DFT results

crystal & space group & experimental value & functional & remark & result \\
\hline
RbBF$_4$ & No. 137 & - & HSE06 & - & calculated direct band gap 10.09 eV \\
RbNiSnO4 & P21/m & - & r²SCAN & - & maximum on-site magnetic moment 0.90 μ_B; magnetisation μ$_{0M}$ 0.11 T; FM stabilisation energy against the most favourable competing order 0.0 meV per magnetic atom \\
Sc-Au-In-Bi compound Sc$_2$Au$_2$InBi & No. 122 & - & PBE & - & theoretical density 9.30 g/cm3; decomposition energy ΔE$_d$ (compound minus competing phases) 10 meV per atom; atomisation energy per atom 3.84 eV per atom \\
lithium zirconium titanium oxide (Li$_4$ZrTiO$_6$) & No. 13 & - & G0W0 with the Bethe-Salpeter equation (from r2SCAN) & - & calculated E$_g$^opt (G0W0+BSE) 4.26 eV; energy of the lowest-lying direct excitonic state at the G₀W₀+BSE level 4.26 eV; calculated E$_b$ of the optical-gap exciton 0.74 eV \\
C$_6$H$_2$O$_2$Cl$_2$ & No. 14 & volume = 13.34 Å³/atom (90 K, diffraction) & r2SCAN+D4 & - & volume per atom 13.1 A^3/atom \\
molybdenum manganese iron boride (Mo$_2$Mn$_2$FeB$_2$) & No. 59 & - & r²SCAN & - & heat of formation -0.29 eV per atom \\
Ti$_3$SbN & No. 221 & - & r²SCAN & - & heat of formation -0.98 eV per atom \\
indium fluoride (InF$_3$) & No. 167 & band gap = 8.2 eV & PBE & - & calculated band-gap energy 4.00 eV \\
calcium scandium iron silicide (Ca$_2$ScFe$_2$Si$_3$) & No. 63 & - & r²SCAN & - & maximum on-site magnetic moment 2.43 μ_B; magnetisation μ$_{0M}$ 0.00 T; absolute spin polarisation at the Fermi level 0.0 %; FM stabilisation energy against the most favourable competing order -110 meV per magnetic atom \\
orthorhombic CaHfO$_3$ & - & - & PBE & - & theoretical density 6.81 g/cm3; decomposition energy ΔE$_d$ (compound minus competing phases) -34 meV per atom; atomisation energy per atom 6.88 eV per atom \\
V$_6$SeS$_{11}$ & No. 157 & - & r2SCAN+rVV10 & the magnetic order is undecided & maximum on-site magnetic moment 1.05 μ_B; magnetisation μ$_{0M}$ 0.22 T; FM stabilisation energy against the most favourable competing order 2 meV per magnetic atom \\
K$_2$ReBr$_2$Cl$_4$ & No. 87 & - & r2SCAN+rVV10 & - & heat of formation -1.48 eV per atom \\